DFT-PBEsol run on TiRu5Si4 in P4/mmm finished: C33 = 489.5 GPa, C44 = 83.97 GPa, isotropic Poisson ratio (VRH) = 0.312, polycrystalline P-wave velocity = 6.942 km s⁻¹, transverse acoustic velocity vT in polycrystalline form = 3.628 km s⁻¹, θD^el = 518.1 K
DFT-PBEsol run on GaAg2O4 in I41/a finished: average volume per atom = 11.3 Å3/atom
DFT (LDA) run on BaKOH in P4/nmm (remark: doubtful: it includes the strain energy of another functional's geometry) finished: formation energy per atom = -1.32 eV atom⁻¹
B3LYP run on ZnSb2S in R3m finished: calculated band gap Eg = 1.47 eV
DFT-HSE06 run on AlZnCu4 in C2/m, biaxial ε∥ = +1.5%, (100) plane finished: electronic DOS in a window of about ±0.2 eV centered on the Fermi energy = 0.218 states/eV per atom, E(ε) − E(0) = 3.944 meV/atom, mean in-plane stress (negative in compression) = 3.132 GPa
DFT-HSE06 run on Si3Se4 in Pbam, ε_[010] = -1.6%, uniaxial finished: calculated band gap Eg = 0.00 eV
MS-PBEl run on Mg3Ba in Pmmm (remark: doubtful) finished: Fermi-surface average of vF = 4.381 10⁵ m/s
DFT-HSE06 run on AuPAs in P3m1 finished: average volume per atom = 17.7 Å3/atom
r²SCAN+SOC run on SnRh2Y in I4/mmm finished: formation energy per atom = -0.83 eV atom⁻¹
MACE-MPA-0 (machine-learned potential) run on LiPr2O3H in Immm finished: average volume per atom = 12.1 Å3/atom
DFT-HSE06 run on Pt5Zn in C2/m finished: lowest zone-centre optic mode frequency (negative when imaginary) = 61.47 cm^-1
EAM (force field) run on AuPt4 in C2/m finished: average volume per atom = 15.5 Å3/atom
r²SCAN+D3(BJ)-ATM run on Hf3Sr2O8 in C2/m (remark: doubtful: it includes the strain energy of another functional's geometry) finished: formation energy per atom = -3.65 eV atom⁻¹
DFT-r2SCAN run on Rb2AgAlCl6 in Fm-3m finished: static relative permittivity = 8.8
DFT-PBEsol run on Rh5Ru in Cmmm finished: formation energy per atom = 0.01 eV atom⁻¹
DFT-r2SCAN run on β-GaCuO2 finished: calculated band gap Eg = 0.30 eV; vs lab value: band gap = 1.47 eV (powder, diffuse reflectance absorption edge)
rMS-RPBEl run on B2 NiMn in Pm-3m finished: electronic DOS in a window of about ±0.2 eV centered on the Fermi energy = 0.624 states/eV per atom, Fermi-surface average of vF = 3.835 10⁵ m/s, spin polarization around the Fermi energy = -44.45 %, maximum local spin moment = 3.788 μB
DD-PBE0 run on CdLiRbTe2 in I-4m2 finished: calculated band gap Eg = 2.34 eV
r²SCAN+rVV10 run on Ge5Si3 in Cm finished: formation energy per atom = 0.01 eV atom⁻¹
DFT-r2SCAN run on Co6MoTa in P-6m2, with the lattice vectors of TaMoRh6 (remark: doubtful) finished: avg. NN distance rNN = 2.658 angstrom, Co-site bond length averaged over the 12 nearest neighbours = 2.714 angstrom
DFT-r2SCAN run on AgYBaSTe2 in Cmcm finished: calculated band gap Eg = 1.24 eV
DFT-r2SCAN run on NiPdAg3 in P2/m, at p = 8 GPa finished: calculated band gap Eg = 0.00 eV
DFT-HSE06 run on GeSi2 in Imma, biaxial ε∥ = -3%, (001) plane finished: calculated minimum direct band gap = 1.542 eV
PBEsol+D3(BJ) run on Al2GaBN4 in I-42m, biaxial ε∥ = -3%, (001) plane finished: calculated band gap Eg = 3.17 eV